{"compound": "CoPtPdZn", "space_group": "Pmm2", "system": "under biaxial strain of +2% in the (100) plane", "method": "r²SCAN", "net spin moment [μB/atom]": 0.63}
{"compound": "Ba3CdV2O9", "space_group": "P-3m1", "method": "r²SCAN", "net spin moment [μB/atom]": 0.00}
{"compound": "lanthanum vanadite", "space_group": "R-3c", "system": "using the LaNiO3 cell parameters", "method": "r²SCAN", "net spin moment [μB/atom]": 0.40}
{"compound": "Fe2Co3Pt3", "space_group": "Fmmm", "method": "r²SCAN", "net spin moment [μB/atom]": 1.66}
{"compound": "MnMo2CoGe2", "space_group": "P3m1", "method": "DFT-LDA", "net spin moment [μB/atom]": 0.47}
{"compound": "GdRu2Ge2", "space_group": "I4/mmm", "system": "under biaxial strain of +1% in the (001) plane", "method": "GGA-PBEsol", "net spin moment [μB/atom]": 1.42, "measured": "unstrained GdRu2Ge2 (I4/mmm): saturation moment per atom = 1.4 μB (in a saturating field, 2 K, vibrating-sample magnetometry)"}
{"compound": "L10 FePd", "space_group": "P4/mmm", "system": "spins ferromagnetic", "method": "DFT-LDA", "net spin moment [μB/atom]": 1.57, "measured": "Fe0.5Pd0.5 (alloy, Fm-3m): saturation moment per atom = 1.604 μB"}
{"compound": "TiBiSc2O6", "space_group": "R32", "system": "at 6 gigapascals", "method": "GGA-PBE", "net spin moment [μB/atom]": 0.08}